Simulation summary

Formula	Symmetry	Case	Functional	Calculated energy gap [eV]	lab value
RuRh	P2/m	+0.75% biaxial strain in the (010) plane	DFT-PBE	0.00	-
ZrTi3O8	P2	-	HSEsol	4.25	-
ordered In0.75Al0.25P	P3m1, trigonal	-	DFT-HSE06	1.83	In0.75Al0.25P (alloy, P63mc): band gap = 2.05 eV (nanostructure, 300 K, cathodoluminescence)
SrFe2P4O14	P-1	spins alternating (001) planes	PBEsol0	4.51	-
PtZrSe4	-	2D form	DFT-HSE06	0.69	-
Al3Sc3YN7	R3m, rhombohedral	-	vdW-DF-cx	0.20	-
BiSbCl6	-	2D form	DFT-PBE	2.88	-
ordered Sn0.2Ge0.8Se0.2Te0.8	Cm, monoclinic	-	GLLB-SC	0.78	-
Be2C	Fm-3m	+1.6% biaxial strain in the (110) plane	HSE06@PBE	1.79	-
α-Si3N4	-	-0.5% (10-10) biaxial strain	GFN1-xTB (tight binding)	4.75	unstrained Si3N4 (P31c): optical gap = 5.6 eV (powder, diffuse reflectance edge)
AlGaO3	Cm, monoclinic	-	DFT-r2SCAN	3.88	AlGaO3 (alloy, R-3c): band gap = 6.45 eV (film, XPS energy-loss onset)
GeS	P63/mmc	-	HSE03	0.00	GeS (orthorhombic, Pnma): band gap = 1.8 eV